With r2SCAN, we obtain for LiFeP (P4/nmm, no. 129) a lattice constant a of 3.672 Å and a lattice constant c of 5.837 Å. In the lab, it shows a = 3.698 Å (tetragonal 111-type, 300 K, powder XRD).

Calculations on layered alpha-lithium aluminum oxide ((0001) biaxial strain ε = -0.75% (a {111} plane of the underlying cubic structure)) with PBEsol yield a lattice constant a of 2.782 Å and a lattice constant c of 14.21 Å. Measurements on unstrained LiAlO2 (R-3m) find a = 2.8, c = 14.216 Å (powder, X-ray diffraction).

Calculations on Sr2ZnBi2 (Ibam) with PBE yield a lattice constant a of 7.088 Å, a lattice constant b of 13.93 Å and a lattice constant c of 6.969 Å.

With r2SCAN, we obtain for P substituting for Ge (next to 3 Ge and 1 Si) in GeSi3 (P2_1/m, no. 11) (x_P = 25%) a lattice constant a of 6.669 Å, a lattice constant b of 3.886 Å, a lattice constant c of 12.61 Å, a mean distance from the doped site to its 4 nearest neighbours of 2.370 Å and a change in volume per atom of -1.348 %.

With PBEsol, we obtain for Zr2GeSiO8 (I-4, no. 82) a lattice constant a of 4.805 Å and a lattice constant c of 10.50 Å.

Calculations on InSb2S4Cl (C2/m, no. 12) with r2SCAN+D3(BJ) yield a lattice constant a of 19.88 Å, a lattice constant b of 3.845 Å, a lattice constant c of 11.51 Å, a density of 4.475 g/cm³, a mean distance to the nearest neighbour of 2.535 Å and a β of the conventional cell of 118.3 °. Experimentally, InSb2S4Cl (C2/m) has a = 19.877, b = 3.852, c = 11.484 Å (293 K, X-ray diffraction, on the paper's own axes).

Calculations on HfSnO4 (Cmmm) with PBE yield a lattice constant a of 6.858 Å, a lattice constant b of 6.910 Å and a lattice constant c of 3.228 Å.

Calculations on Sb substituting for Mo in TiMoN2 (P-6m2, no. 187) (x_Sb = 11.1%) with PBEsol yield a lattice constant a of 2.861 Å, a lattice constant c of 5.531 Å, a mean distance from the doped site to its 6 nearest neighbours of 2.277 Å and a change in volume per atom of 1.748 %.

With r2SCAN, we obtain for As substituting for C (site 3 of 10) in TiSiC2 (Cm, no. 8) (substitution level 1/20) a lattice constant a of 26.96 Å, a lattice constant b of 3.215 Å, a lattice constant c of 5.597 Å, a mean distance from the doped site to its 4 nearest neighbours of 2.309 Å and a change in volume per atom of 3.355 %.

With PBEsol, we obtain for Hg substituting for Au in AgPd2AuSn2 (P-3m1, no. 164) (substitution level 1/6) a lattice constant a of 4.659 Å, a lattice constant c of 5.666 Å, a mean distance from the doped site to its 14 nearest neighbours of 3.015 Å and a change in volume per atom of 0.780 %.

Calculations on N substituting for O in siderite (FeCO3) (R-3c) (16.7% N) with PBEsol yield a lattice constant a of 4.643 Å, a lattice constant c of 14.80 Å, a mean distance from the doped site to its nearest neighbour of 1.303 Å and a change in volume per atom of -1.201 %.

Calculations on N substituting for S in manganese(II) sulfide (R-3m, no. 166) (substitution level 1/14) with PBEsol yield a lattice constant a of 3.513 Å, a lattice constant c of 8.506 Å, a mean distance from the doped site to its 6 nearest neighbours of 2.031 Å and a change in volume per atom of -5.006 %.

With PBEsol, we obtain for Pd2GeSi (Pmn2_1, no. 31) a lattice constant a of 3.433 Å, a lattice constant b of 5.731 Å, a lattice constant c of 6.171 Å, a density of 8.576 g/cm³, a mean distance to the nearest neighbour of 2.466 Å and a shortest distance between two atoms of 2.425 Å.

With PBEsol, we obtain for Ta substituting for Nb in Nb2CP (P6_3/mmc, no. 194) (substitution level 1/16) a lattice constant a of 3.263 Å, a lattice constant c of 11.53 Å, a mean distance from the doped site to its 3 nearest neighbours of 2.196 Å and a change in volume per atom of -0.006 %.

Calculations on Fe substituting for Ga in AlGa2As3 (Imm2) (1 in 10) with PBE yield a lattice constant a of 4.054 Å, a lattice constant b of 12.16 Å, a lattice constant c of 5.729 Å, a mean distance from the doped site to its 4 nearest neighbours of 2.428 Å and a change in volume per atom of -0.383 %.

With PBEsol, we obtain for Bi substituting for Si (site 1 of 2) in 4H-silicon carbide (substitution level 1/16) a lattice constant a of 3.125 Å, a lattice constant c of 10.20 Å, a mean distance from the doped site to its 4 nearest neighbours of 2.151 Å and a change in volume per atom of 4.133 %.

Calculations on fcc metallic lead with PBEsol yield a lattice constant a of 4.924 Å, a density of 11.53 g/cm³, a mean distance to the nearest neighbour of 3.482 Å and a mean distance from Pb to its 12 nearest neighbours of 3.482 Å. Experimentally, it has a = 4.95 Å (polycrystal, 298 K, X-ray powder diffraction) and a density of 11.3 g/cm³ (cubic close-packed).

With PBE, we obtain for As substituting for Se (site 1 of 2) in Ge4SSe2Te (R3m, no. 160) (substitution level 1/8) a lattice constant a of 3.968 Å, a lattice constant c of 41.43 Å, a mean distance from the doped site to its 3 nearest neighbours of 2.621 Å and a change in volume per atom of -1.452 %.

With PBEsol, we obtain for Zn substituting for Cd (site 1 of 5) in Cd5SeTe4 (Cm, no. 8) (substitution level 1/15) a lattice constant a of 7.830 Å, a lattice constant b of 4.521 Å, a lattice constant c of 18.63 Å, a mean distance from the doped site to its 4 nearest neighbours of 2.582 Å and a change in volume per atom of -1.293 %.

With PBEsol, we obtain for Ga2AlNAs2 (I-4m2, no. 119) a lattice constant a of 3.738 Å and a lattice constant c of 15.81 Å.

Calculations on Ga substituting for Si (site 3 of 3) in Ta2Si3C5 (R3m) (11.1% Ga) with PBEsol yield a lattice constant a of 3.193 Å, a lattice constant c of 40.58 Å, a mean distance from the doped site to its 4 nearest neighbours of 2.057 Å and a change in volume per atom of 1.121 %.

With PBEsol, we obtain for P substituting for O in aluminum oxide (R-3, no. 148) (substitution level 1/24) a lattice constant a of 4.880 Å, a lattice constant c of 13.69 Å, a mean distance from the doped site to its 4 nearest neighbours of 2.306 Å and a change in volume per atom of 4.355 %.

Calculations on YNiAl (P31m, no. 157) with r2SCAN (remark: doubtful: the k-mesh, or the interpolation on it, may be too coarse) yield a lattice constant a of 7.034 Å and a lattice constant c of 3.792 Å.

With PBE, we obtain for GaAlGeO5 (Pc, no. 7) a lattice constant a of 5.825 Å, a lattice constant b of 8.140 Å, a lattice constant c of 10.11 Å, a density of 4.224 g/cm³, a mean distance to the nearest neighbour of 1.810 Å and a β of the conventional cell of 125.2 °.

With PBEsol, we obtain for Cl substituting for O (site 6 of 6) in Ba2SrTi3O9 (P4mm, no. 99) (x_Cl = 5.56%) a lattice constant a of 3.956 Å, a lattice constant c of 12.33 Å, a mean distance from the doped site to its nearest neighbour of 2.359 Å and a change in volume per atom of 3.159 %.

With PBE, we obtain for GaB2AsSb2 (P3m1, no. 156) a lattice constant a of 3.799 Å and a lattice constant c of 9.680 Å.

Calculations on Si substituting for Al in aluminium phosphate (I-4, no. 82) (substitution level 1/5) with PBEsol yield a lattice constant a of 5.010 Å, a lattice constant c of 7.389 Å, a mean distance from the doped site to its 4 nearest neighbours of 1.637 Å and a change in volume per atom of -1.299 %.

With PBE+D3(BJ), we obtain for Sb substituting for Se (site 1 of 6) in Pt2SSe3 (P3m1, no. 156) (substitution level 1/18) a lattice constant a of 3.737 Å, a lattice constant c of 19.08 Å, a mean distance from the doped site to its 3 nearest neighbours of 2.630 Å and a change in volume per atom of 0.675 %.

Calculations on As substituting for Ge (next to 4 Si) in SnSiGe2 (P3m1, no. 156) (substitution level 1/16) with PBE yield a lattice constant a of 4.186 Å, a lattice constant c of 13.64 Å, a mean distance from the doped site to its 4 nearest neighbours of 2.542 Å and a change in volume per atom of 0.267 %.

With PBEsol, we obtain for Ca substituting for La in LaAgPb5 (P4/mmm, no. 123) (substitution level 1/4) a lattice constant a of 5.000 Å, a lattice constant c of 8.011 Å, a mean distance from the doped site to its 12 nearest neighbours of 3.440 Å and a change in volume per atom of -0.217 %.

With PBE, we obtain for Si substituting for As (next to 4 In) in In2GaAs2Sb (P3m1) (1 in 8) a lattice constant a of 4.345 Å, a lattice constant c of 10.88 Å, a mean distance from the doped site to its 4 nearest neighbours of 2.575 Å and a change in volume per atom of -0.973 %.

Calculations on HfZr7N8 (C2/m, no. 12) with r2SCAN yield a lattice constant a of 11.22 Å, a lattice constant b of 6.481 Å and a lattice constant c of 5.601 Å.